Task: estimate the B3LYP result for Ca2 O10 Pb1 Si2 Sn1 (space group P-1).
Answer: net magnetic moment 0.00 μB/atom

Q: What does HSE06 hybrid DFT give for LiSc2Ti2N5 (space group P41)?
A: The volume is 10.2 Å³/atom.

Q: What does r2SCAN meta-GGA give for O6 Te2 Zr1(001) surface (space group P2<sub>1</sub>)?
A: The adsorption energy of H2O is -1.14 eV.

Q: What does r2SCAN meta-GGA give for Cu6 O8 Sr5 (space group Im-3m)?
A: The net magnetic moment is 0.00 μB/atom.

Task: estimate the r2SCAN+rVV10 result for Mo1 Nb1 Se1 (space group P4/nmm).
Answer: exfoliation energy 32.3 meV/Å² and exfoliation energy without the dispersion term 7.6 meV/Å²

Q: What does r2SCAN meta-GGA give for tetragonal BiOCl (space group P4/nmm)?
A: The volume is 19.2 Å³/atom.
As measured, it has a volume of 18.52 Å³/atom (diffraction).

Q: What does DD-RSH-CAM with spin-orbit coupling give for Ba1 Cu2 Se1 Te1 (space group Pnma)?
A: The computed excess of the least direct gap over the band gap by DD-RSH-CAM is 0.00 eV.

Task: estimate the HSE06 hybrid DFT result for 6H-perovskite Ba<sub>3</sub>InRu<sub>2</sub>O<sub>9</sub>.
Answer: computed band gap 1.56 eV

Task: estimate the HSE06 hybrid DFT result for La2Mn3O9 (space group P-3c1).
Answer: computed least direct gap 2.21 eV

Task: estimate the r2SCAN meta-GGA result for Au1 Sc1 Si1 (space group P-6m2).
Answer: volume 17.7 Å³/atom
Measurements on it find a volume of 17.42 Å³/atom (diffraction).

Q: What does r2SCAN+rVV10 give for Mg2 Mn1 N2 (space group Ibam)?
A: The formation energy is -0.69 eV/atom.

Q: What does r2SCAN+rVV10 give for F7 Ge2 Nb1 O1 (space group Pc)?
A: The volume is 16.6 Å³/atom.

Task: estimate the r2SCAN+U result for Ti3Re2O10 (space group P42/mnm).
Answer: volume 10.7 Å³/atom

Q: What does r2SCAN meta-GGA give for Cu1 Ni1 Zn2(110) surface (space group Fm-3m) (no spin)?
A: The surface energy is 1.48 J/m2.

Task: estimate the r2SCAN meta-GGA result for Al3 Ba1 Pt1(103) surface (space group I4mm).
Answer: surface energy 0.89 J/m2

Q: What does r2SCAN meta-GGA give for Ni5 Pd3(01-12) surface (space group R-3m)?
A: The surface energy is 1.59 J/m2.

Task: estimate the r2SCAN meta-GGA result for C1 Nb1 Sn1 Ta1 (space group P6<sub>3</sub>/mmc).
Answer: formation energy -0.43 eV/atom

Task: estimate the r2SCAN+U result for SrCa7PbCu7F32 (space group P2).
Answer: volume 13.1 Å³/atom

Q: What does r2SCAN meta-GGA give for SrCa2Cd2As2Se2 (space group R-3m)?
A: The shear modulus is 33 GPa and the Young's modulus is 81 GPa.

Task: estimate the r2SCAN+rVV10 result for Ba1 Bi1 O6 Rb1 Te1(110) surface (space group F-43m).
Answer: ionization energy 5.72 eV

Q: What does r2SCAN meta-GGA give for Mg4 N6 Ta1 Ti1 (space group C2)?
A: The net magnetic moment is 0.00 μB/atom.

Q: What does HSE06 hybrid DFT give for GeO<sub>2</sub> (germanium dioxide) (space group I4/m)?
A: The computed band gap is 4.97 eV.
In experiments on GeO2 (rutile, P42/mnm), the band gap is 4.68 eV.

Q: What does r2SCAN+D4 give for C16H17O2N (space group P21)?
A: The formation energy is -0.13 eV/atom.

Task: estimate the r2SCAN meta-GGA result for the (10-12) surface of W2Cr3Ga (space group P-3m1).
Answer: surface energy 3.04 J/m2

Task: estimate the r2SCAN+rVV10 result for Be1 Hg1 Te3 Zn1(011) surface (space group C222<sub>1</sub>).
Answer: surface energy 0.41 J/m2

Task: estimate the r2SCAN meta-GGA result for Ba1 Mo6 N39 Ti30 (space group Cm).
Answer: volume 10.2 Å³/atom

Task: estimate the HSE06 hybrid DFT result for Cu5Sc3In2O10 (space group C2221).
Answer: computed least direct gap 3.07 eV and computed band gap with spin-orbit coupling 3.02 eV

Task: estimate the r2SCAN meta-GGA result for Al10 Cu3 Fe14 Si1 (space group Pmm2).
Answer: shear modulus 60 GPa and Young's modulus 157 GPa

Task: estimate the r2SCAN meta-GGA result for Ti5Si3Te (space group C2/c).
Answer: shear modulus 81 GPa and Young's modulus 199 GPa

Q: What does r2SCAN+U give for Mg8Mo16O31N (space group Cm)?
A: The shear modulus is 47 GPa and the Young's modulus is 128 GPa.

Q: What does HSE06 hybrid DFT give for ordered Cd<sub>0.8</sub>Zn<sub>0.2</sub>O (space group I4/m)?
A: The computed band gap is 1.10 eV.
Experiment gives Cd0.8Zn0.2O (alloy, Fm-3m) an optical gap of 2.52 eV (film, Optical gap).

Q: What does r2SCAN meta-GGA give for Ca6 Cu22 Li1 (space group Fm-3m)?
A: The net magnetic moment is 0.00 μB/atom.